DFT results

We ran SCAN on rhombohedral GeSi9 (space group R3m) (remark: doubtful: it includes the strain energy of another functional's geometry) and found that its heat of formation is 0.01 eV/atom.
When naquite (FeSi) (uniaxial strain ε = -3% along [111]) is calculated with DFT (PBEsol) (remark: without LO-TO splitting), the highest Γ-point phonon frequency is 510 cm-1. As measured, unstrained FeSi (cubic B20, P213) has a highest zone-centre phonon of 436 cm⁻¹ (Raman scattering).
We ran DFT (PBEsol) on trigonal Rb4GaVF12 (space group P-3m1) and found that its mean atomic volume is 17.1 Å³/atom.
We ran DFT (PBE) on cubic Ag3Sb (space group Pm-3m) and found that its DOS within ~0.2 eV of EF is 0.295 states/eV per atom and its average electron speed at the Fermi level is 10.64 10⁵ m/s.
We ran HSE06@PBE on cubic spinel CdIn2O4 and found that its theoretical bandgap energy is 2.45 eV.
When rhombohedral MgSb2TiS6 (space group R3) is calculated with AM05 (remark: doubtful: it includes the strain energy of another functional's geometry), the heat of formation is -0.74 eV/atom.
We ran MACE-MPA-0 (machine-learned potential) on monoclinic CoAgCu2 (space group P2) and found that its mean atomic volume is 13.4 Å³/atom.
When tetragonal Cr2Fe2C (space group P4/mmm) (uniaxial strain ε = -2% along [001]) is calculated with DFT (PBE) (remark: doubtful), the lattice parameter along the a axis is 3.692 Å, the c lattice constant is 3.758 Å, the mass density is 7.380 g cm⁻³, the average distance from each atom to its closest neighbor is 2.006 Å, the shortest Cr–neighbor distance in the first coordination shell is 1.879 Å and the longest Cr–neighbour distance in the first coordination sphere is 2.634 Å.
When trigonal Si6GeSn5 (space group P3m1) (-2% (0001) biaxial strain) is calculated with PET-OMat-S+D3(BJ) (machine-learned potential), the mean atomic volume is 25.3 Å³/atom.
We ran MACE-MPA-0 (machine-learned potential) on tetragonal LiNi2InF8 (space group I422) and found that its lowest ω_opt(Γ) (< 0 if imaginary) is -113.4 cm-1.
We ran DFT (PBE) on tetragonal LiMnAsO4 (space group I-4) (remark: doubtful) and found that its orientationally averaged effective hole mass (harmonic average) is 8.820 mₑ.
We ran r2SCAN meta-GGA on CdIn2S4 (space group I-4) and found that its mass density is 4.263 g cm⁻³, its average distance from each atom to its closest neighbor is 2.489 Å, its lattice parameter along the a axis is 5.728 Å, its c lattice constant is 11.17 Å and its mean S-site bond distance (CN = 3) is 2.503 Å. In the lab, CdIn2S4 (cadmoindite, Fd-3m) shows a density of 4.85 g/cm³ (given as specific gravity).
When NaInCl4 (space group R-3m) is calculated with PBE+D3(BJ), the mean atomic volume is 24.0 Å³/atom.
We ran WC on monoclinic Hf3Ti4N7 (space group C2/m) and found that its DOS within ~0.4 eV of EF is 0.398 states/eV per atom.
When a sheet of FeBr2 (+3% biaxial strain in its plane) is calculated with r2SCAN meta-GGA, the DOS within ~0.2 eV of EF is 1.006 states/eV per atom, the spin polarization P close to the Fermi level is -100 %, the maximum site-projected spin moment is 3.597 μ_B, the strain energy Es is 10.94 meV per atom and the mean in-plane stress (σxx + σyy)/2 (negative in compression) is 1.406 N/m.
When RuO4 (space group C2/c) (+0.75% biaxial strain in the (100) plane) is calculated with r2SCAN+D3(BJ), the effective mass of electrons is 2.39 mₑ.